Computed values

YAH (AlYO3) by rVV10 -> volume 12.1 Å³/atom; vs experiment: volume = 12.34 Å³/atom (diffraction)
Tl2Hg3Te4 (space group C2/c) by r2SCAN -> volume 34.1 Å³/atom; vs experiment: volume = 31.42 Å³/atom (293 K, diffraction)
α-Al2O3 (space group R-3c) by HSE06+D3 -> volume 8.3 Å³/atom; vs experiment: volume = 8.47 Å³/atom (diffraction)
VNaSi2O6 (space group C2/c) by AM05 -> volume 10.8 Å³/atom; vs experiment: volume = 10.70 Å³/atom (diffraction)
PtCe (space group Cmcm) by PBE+D3 -> volume 22.7 Å³/atom; vs experiment: volume = 23.78 Å³/atom (diffraction)
Ir2Ce (space group Fd-3m) by B3LYP -> volume 19.5 Å³/atom
Na2Te (space group Fm-3m) by PBE -> volume 32.9 Å³/atom; vs experiment: volume = 32.42 Å³/atom (diffraction)
calcite-type VBO3 by rev-vdW-DF2 -> volume 8.9 Å³/atom; vs experiment: volume = 8.64 Å³/atom (diffraction)